Computed values

compound	space group	case	method	remark	result	experiment
NiMnCoFe	#47	+2% axial strain in the [100] direction	DFT (LDA)	-	N(E) within ~0.2 eV of E_F 1.520 states/eV per atom; mean Fermi speed 2.343 10⁵ m/s; spin polarization P close to the Fermi level 38.43 %; highest spin moment of any atom 1.636 μ_B	-
Ni3Sn4	C2/m	-1% biaxial strain in the (100) plane	DFT (LDA)	-	N(E) within ~0.2 eV of E_F 0.384 states/eV per atom; strain energy 2.253 meV atom⁻¹; average in-plane stress (σ_xx + σ_yy)/2 (tensile > 0) -2.180 GPa	-
SnCa₂PBr₃	#123	-	rev-vdW-DF2	doubtful: the k-mesh, or the interpolation on it, may be too coarse	N(E) within ~0.2 eV of E_F 0.109 states/eV per atom	-
ZnAl2CGe	P3m1	at 4 GPa	DFT-PBEsol	-	N(E) within ~0.2 eV of E_F 0.376 states/eV per atom	-
Ni2InBi	P4mm	at 16 GPa	DFT-r2SCAN	-	N(E) within ~0.2 eV of E_F 0.362 states/eV per atom; mean Fermi speed 6.046 10⁵ m/s	-
B2 AuLu	-	ε_biax = +3% in the (001) plane	LAK	doubtful: the k-mesh, or the interpolation on it, may be too coarse	N(E) within ~0.2 eV of E_F 0.480 states/eV per atom	-
NiZr₆Te₂	#189	-	RPBE	-	N(E) within ~0.2 eV of E_F 0.634 states/eV per atom	-
RhRu₃	#221	ε_biax = +2% in the (110) plane	DFT-PBEsol	-	N(E) within ~0.2 eV of E_F 1.003 states/eV per atom; mean Fermi speed 5.936 10⁵ m/s; strain energy 22.79 meV atom⁻¹; average in-plane stress (σ_xx + σ_yy)/2 (tensile > 0) 13.17 GPa	-
CuS	#186	-	DFT-PBEsol	-	N(E) within ~0.2 eV of E_F 0.757 states/eV per atom	-
KSnAs	P63/mmc	-	DFT-r2SCAN	doubtful	N(E) within ~0.2 eV of E_F 0.509 states/eV per atom	-
NiRu	#166	ε_biax = -1% in the (0001) plane	WC	-	N(E) within ~0.2 eV of E_F 1.374 states/eV per atom	-
Ni₂PdPt	#99	-	WC	-	N(E) within ~0.2 eV of E_F 1.407 states/eV per atom; mean Fermi speed 2.655 10⁵ m/s; spin polarization P close to the Fermi level -59.42 %; highest spin moment of any atom 0.823 μ_B	-
GeTa₄C₄Sn	#156	-	MS2	-	N(E) within ~0.2 eV of E_F 0.280 states/eV per atom	-
MnPtPdNi	Pmmm	-	TPSS	-	N(E) within ~0.2 eV of E_F 0.793 states/eV per atom; mean Fermi speed 3.659 10⁵ m/s; spin polarization P close to the Fermi level -1.44 %; highest spin moment of any atom 3.614 μ_B	-
SnReS4	-	sheet	DFT-PBE	doubtful	N(E) within ~0.2 eV of E_F 0.170 states/eV per atom	-
BaSrRu2O6	Amm2	+1% biaxial strain in the (010) plane	rSCAN	-	N(E) within ~0.2 eV of E_F 0.566 states/eV per atom	-
Ag₂CrTa₂	#69	external pressure of 7.5 GPa	DFT-PBEsol	-	N(E) within ~0.2 eV of E_F 0.825 states/eV per atom; spin polarization P close to the Fermi level 16.34 %; highest spin moment of any atom 3.106 μ_B	-
GeSi2C2Sn	Cm	+0.75% biaxial strain in the (100) plane	DFT-PBEsol	-	N(E) within ~0.2 eV of E_F 0.115 states/eV per atom; strain energy 1.420 meV atom⁻¹; average in-plane stress (σ_xx + σ_yy)/2 (tensile > 0) 2.027 GPa	-
CaBGeN	P4/nmm	-	DFT-PBEsol	-	N(E) within ~0.2 eV of E_F 0.177 states/eV per atom	-
TaTiCSi	#160	external pressure of 3 GPa	DFT (LDA)	-	N(E) within ~0.2 eV of E_F 0.581 states/eV per atom; mean Fermi speed 4.392 10⁵ m/s	-
CdPbS₂	#123	-	DFT-PBEsol	-	N(E) within ~0.2 eV of E_F 0.139 states/eV per atom; Hill shear modulus 31.16 GPa; isotropic Young's modulus in the Voigt–Reuss–Hill (VRH) scheme 81.02 GPa; c11 106.6 GPa; c12 65.56 GPa; c13 30.12 GPa	-
ordered Co₂Ge₀.₅Si₀.₅	#187	external pressure of 6 GPa	DFT-r2SCAN	-	N(E) within ~0.2 eV of E_F 0.762 states/eV per atom	-
Ta₄GeC₃	#215	-	r2SCAN+rVV10	-	N(E) within ~0.2 eV of E_F 0.339 states/eV per atom; Hill shear modulus 22.88 GPa; isotropic Young's modulus in the Voigt–Reuss–Hill (VRH) scheme 65.95 GPa; c11 266.0 GPa; c12 146.0 GPa; c44 10.39 GPa	-
NbLuSe₄	#187	+1% biaxial strain in (0001), no Poisson relaxation	r2SCAN+D3(BJ)	-	N(E) within ~0.2 eV of E_F 1.103 states/eV per atom	-
rock-salt VN	-	-	DFT-PBEsol	-	N(E) within ~0.2 eV of E_F 0.825 states/eV per atom; mean Fermi speed 4.537 10⁵ m/s	-
Pd₂Si	#225	-	DFT-PBEsol	-	N(E) within ~0.2 eV of E_F 0.604 states/eV per atom; mean Fermi speed 5.530 10⁵ m/s	-
WTaC₂	#123	-	DFT-PBEsol	-	N(E) within ~0.2 eV of E_F 0.408 states/eV per atom; mean Fermi speed 8.158 10⁵ m/s	-
NbTa₂HfC₄	#65	+1.5% axial strain in the [100] direction	DFT-PBE	-	N(E) within ~0.2 eV of E_F 0.309 states/eV per atom; strain energy 3.651 meV atom⁻¹; uniaxial stress (tension positive) 6.691 GPa	-
Au	Fm-3m	-	DFT (LDA)	-	N(E) within ~0.2 eV of E_F 0.279 states/eV per atom; mean Fermi speed 13.46 10⁵ m/s; Hill shear modulus 25.33 GPa; isotropic Young's modulus in the Voigt–Reuss–Hill (VRH) scheme 72.88 GPa; c11 215.7 GPa; c12 188.2 GPa	shear modulus = 28 GPa (fcc, 293 K), Young's modulus = 78 GPa (isotropic), C11 = 192.3 GPa (single crystal, 300 K, adiabatic), C12 = 157 GPa (fcc, single crystal, 298 K)
PtNi	#221	in the NiAl lattice	DFT-PBEsol	-	N(E) within ~0.2 eV of E_F 1.518 states/eV per atom; mean Fermi speed 3.369 10⁵ m/s; c11 321.1 GPa; c12 413.5 GPa; c44 218.6 GPa; highest spin moment of any atom 0.000 μ_B	unstrained Ni0.5Pt0.5 (alloy, Fm-3m): ordered moment = 0.28 μB (for Ni, magnetic diffuse neutron scattering)
CoSe	#194	-	PW91	-	N(E) within ~0.2 eV of E_F 0.964 states/eV per atom; mean Fermi speed 3.271 10⁵ m/s; spin polarization P close to the Fermi level 3.49 %	-
ordered RuGe₀.₂₅Si₀.₇₅	#6	in the Pt₄GeSi₃ lattice	DFT-PBE	-	N(E) within ~0.2 eV of E_F 0.978 states/eV per atom	-